revPBE0 predicts that ordered Cs$_{1.5}$Rb$_{0.5}$PdTe$_2$ in No. 5 (at p = 2 GPa) has a computed smallest direct gap of 2.203 eV.

HSEsol predicts that rutile HfO$_2$ ((001) plane strained biaxially by +1%) has a computed smallest direct gap of 5.404 eV. Measurements on unstrained HfO2 (phase not stated) find a smallest direct gap of 5.9 eV.

DSH gives zinc-blende AlN ((001) plane strained biaxially by -3%) a computed smallest direct gap of 6.446 eV. Experiment gives AlN (F-43m) a smallest direct gap of 5.93 eV (film, spectroscopic ellipsometry).

HSEsol+SOC predicts that ordered In$_{0.125}$Ga$_{0.875}$Se$_{0.75}$S$_{0.25}$ in No. 156 (+2% uniaxial strain parallel to [11$\bar{2}$0]) has a computed smallest direct gap of 1.465 eV.

rSCAN predicts that SnBr$_2$ in No. 12 has a computed smallest direct gap of 2.311 eV. In experiments on SnBr2 (Pnma), the band gap is 3.4 eV (powder, 300 K, diffuse reflectance).

DD-RSH-CAM gives ScGaAl2N4 in Pm (-1% biaxial strain in the (100) plane) a computed smallest direct gap of 5.050 eV.

evGW0@r2SCAN predicts that BaZnOTe in No. 186 has a computed smallest direct gap of 3.491 eV.

GW (G0W0 from r2SCAN) predicts that GaCl3 in P-1 (at 3 GPa) has a computed smallest direct gap of 6.471 eV.

PBEsol predicts that Cu2HgBrCl2I in P1 has a computed smallest direct gap of 0.328 eV.

PBEsol gives HgIn$_2$SeTe$_3$ in No. 1 a computed smallest direct gap of 0.446 eV.

r2SCAN gives AlBNP in No. 26 a computed smallest direct gap of 1.412 eV.

HSE06+D3(BJ) gives CdSbO2F in P21/m (-0.5% biaxial strain in the (100) plane) a computed smallest direct gap of 3.280 eV, an energy relative to the unstrained cell of 0.360 meV/atom and a mean in-plane stress, positive in tension of -0.762 GPa.

optB88-vdW gives SnGeSeTe in P21/m (+1% uniaxial strain along [010]) a computed smallest direct gap of 0.544 eV.

ωB97X predicts that AgBC$_4$N$_4$ in No. 215 has a computed smallest direct gap of 11.30 eV.

B1WC gives AlPS$_4$ in No. 82 a computed smallest direct gap of 3.787 eV.

r2SCAN predicts that CaNb2O6 in C2/m has a computed smallest direct gap of 4.186 eV.

HSE06 predicts that Cd2AgInS4 in Cm has a computed smallest direct gap of 1.258 eV.

HSE06 gives ordered Si$_{0.5}$Ge$_{0.25}$Sn$_{0.25}$ in No. 42 a computed smallest direct gap of 0.747 eV.

GW (G0W0 from r2SCAN) gives In$_2$Al$_5$Sb$_7$ in No. 160 a computed smallest direct gap of 1.379 eV.

GW (G0W0 from PBE) gives half-Heusler TiCoSb ((001) plane strained biaxially by +1.6%) a computed smallest direct gap of 2.006 eV.

HSE06 predicts that LiAlI4 in I-4 has a computed smallest direct gap of 4.960 eV.

r2SCANh gives ordered W$_{0.75}$Mo$_{0.25}$Se$_{0.5}$Te$_{1.5}$ in No. 156 (+2.4% axial strain along [1$\bar{1}$00] at fixed cross-section) a computed smallest direct gap of 0.501 eV.

MS1 gives KNaTiF$_6$ in No. 149 ((10$\bar{1}$0) plane strained biaxially by +1%) a computed smallest direct gap of 5.738 eV.

GW (G0W0 from r2SCAN) gives Sr4SbCl5 in Immm (on the lattice of Ba4SbCl5) a computed smallest direct gap of 3.099 eV.